First-principles data

Compound & Space group & Method & Bulk modulus [GPa] & experiment \\
\hline
lutetium zirconium carbide (Lu6Zr26C31) & Pm-3m & r²SCAN & 206 & - \\
potassium sodium yttrium fluoride (K2NaYF6) & P2_1/c & r²SCAN+rVV10 & 44 & - \\
rubidium antimonide (RbSb) & P2_1/c & r²SCAN+rVV10 & 16 & - \\
CsRbSc4Hf6N12 & P2/m & r²SCAN & 171 & - \\
scandium titanium niobium nitride (ScTi5NbN7) & R-3m & GGA-PBEsol & 294 & - \\
nickel rhodium oxide (Ni9Rh2O13) & C2/m & r²SCAN & 161 & - \\
TaNi5Be2 & Cmmm & r²SCAN & 206 & - \\
scandium hafnium nitride (Sc5Hf6N12) & C2/m & r²SCAN & 221 & - \\
LaYSiPoO4 & Pbcm & r²SCAN & 106 & - \\
Li2GeO3 & C2/c & GGA-PBEsol & 118 & - \\
Li2C2 & Immm & r²SCAN & 44 & bulk modulus = 39 GPa (powder, synchrotron XRD in a diamond anvil cell) \\
B2TeO6 & P2_1/c & r²SCAN+D4 & 60 & - \\
RbIn9As8Te2 & P-4m2 & r²SCAN+rVV10 & 48 & - \\
AlAs & P63 & r²SCAN+rVV10 & 73 & AlAs (zincblende, F-43m): bulk modulus = 77 GPa \\
zirconium germanide (Zr5Ge4) & Pnma & r²SCAN & 129 & - \\
thallium aluminum arsenide (TlAlAs2) & P-4m2 & r²SCAN+rVV10 & 62 & - \\
Ag2HgSI2 & Cmc2_1 & r²SCAN+rVV10 & 30 & - \\
lithium thallium indium fluoride (LiTl2In3F12) & P2_1/c & r²SCAN+rVV10 & 37 & - \\
indium titanium molybdenum nitride (In2Ti2Mo2N3) & R-3m & r²SCAN & 191 & - \\
Al2Te3 & P21/c & r²SCAN+D4 & 17 & - \\
MgZnMoO5 & C2/m & r²SCAN & 55 & - \\
copper gallium oxide (CuGa3O5) & C2/m & r²SCAN+U+rVV10 & 185 & - \\
NbS3-HP & P2_1/m & r²SCAN+rVV10 & 47 & - \\
hafnium indium carbide (Hf2In2C) & P6_3/mmc & r²SCAN & 112 & - \\
sodium oxide (NaO) & R-3m & r²SCAN & 51 & - \\
Gd-Rh compound Gd5Rh11 & F-43m & r²SCAN & 159 & - \\
gallium thorium oxide (GaThO) & Cmcm & GGA-PBEsol & 109 & - \\
iron titanium telluride (FeTiTe) & F-43m & r²SCAN+rVV10 & 162 & - \\
zirconium gold carbide (Zr2AuC) & P6_3/mmc & r²SCAN & 154 & - \\
Ba-Sc-Ir-Pd compound Ba2Sc8Ir5Pd3 & I4/mmm & GGA-PBEsol & 55 & - \\
titanium iron antimonide (TiFeSb) & P6_3mc & r²SCAN & 106 & - \\
CsY4Th3As6Te2 & R-3m & r²SCAN & 67 & - \\